crystal, symmetry, system, theory, remark, top zone-centre optical mode [cm-1], expt.
PdNiO2, R-3m, -0.5% biaxial strain in the (0001) plane, MACE-MPA-0 (machine-learned potential), without LO-TO splitting, 515, -
tetragonal Sr₄SnTe₅, #139, -, GGA-PBEsol, without LO-TO splitting, 141, -
monoclinic MnCoP₄, #10, -, GGA-PBEsol, without LO-TO splitting, 472, -
tetragonal Rb₃CdH₅, #140, -, r2SCAN+D4, without LO-TO splitting, 1443, -
hexagonal LaCu₂Sn₃, #191, fixed LaCu₂Ga₃ cell, DFT-LDA, without LO-TO splitting, 341, -
trigonal NaAlTe₂, #164, -, GGA-PBEsol, without LO-TO splitting, 317, -
orthorhombic SiO₂, #72, "-3.6% (010) biaxial strain, out-of-plane dimension fixed", r2SCAN meta-GGA, without LO-TO splitting, 1261, unstrained SiO2 (P42/mnm): highest zone-centre phonon 966.2 cm⁻¹ (Raman)
rhombohedral MgAl₂SnO₆, #146, (0001) plane strained biaxially by +1.5%, r2SCAN meta-GGA, without LO-TO splitting, 692, -
monoclinic ordered In₀.₂₅Ga₀.₂₅Al₀.₅P₀.₅Sb₀.₅, #3, (001) plane strained biaxially by +2.4%, HSE06 hybrid DFT, without LO-TO splitting, 368, -
Hg4S3Se, I4/mmm, on the lattice of Cd4S3Se, r2SCAN meta-GGA, without LO-TO splitting, 248, -
cubic W₆RhNi, #200, -, HSE06 hybrid DFT, without LO-TO splitting, 259, -
tetragonal Sr₄GeS₅, #79, under 2 GPa pressure, GGA-PBEsol, without LO-TO splitting, 248, -
tetragonal Zn₂GeTe₄, #121, "under uniaxial strain of +1.5% in the [100] direction, other dimensions fixed", GGA-PBEsol, without LO-TO splitting, 219, -
tetragonal V₂TaSi₂, #127, -, MACE-MPA-0 (machine-learned potential), without LO-TO splitting, 437, -
trigonal Mo₂MnS₂Se₄, #156, -, rVV10, not the ground state; without LO-TO splitting, 333, -
Sr4N2HI, R-3m, -, HSE06 hybrid DFT, without LO-TO splitting, 750, -
orthorhombic Hf₂CrN₃, #71, (001) plane strained biaxially by -1.5%, r2SCAN meta-GGA, without LO-TO splitting, 667, -
InAl4Sb5, I-4, -, MACE-MPA-0 (machine-learned potential), without LO-TO splitting, 281, -
tetragonal Co₂HfSi₂, #139, -, PET-OMat-S (machine-learned potential), without LO-TO splitting, 509, -
rhombohedral PtNi, #166, (112̄0) plane strained biaxially by +0.5%, MEAM (force field), without LO-TO splitting, 226, -
Cs2Ag3H5, C2/m, -, GGA-PBEsol, without LO-TO splitting, 1470, -
GaAl3P2Sb2, R3m, +3.6% shear strain between [11-20] and [1-100], GGA-PBEsol, "doubtful: differences from other cells or methods may come from unequal k-meshes, smearings or other settings; without LO-TO splitting", 425, -
trigonal BaMgPd₂Zn₂, #164, -, GGA-PBEsol, without LO-TO splitting, 240, -
orthorhombic SnO, #31, -, rev-vdW-DF2, without LO-TO splitting, 474, -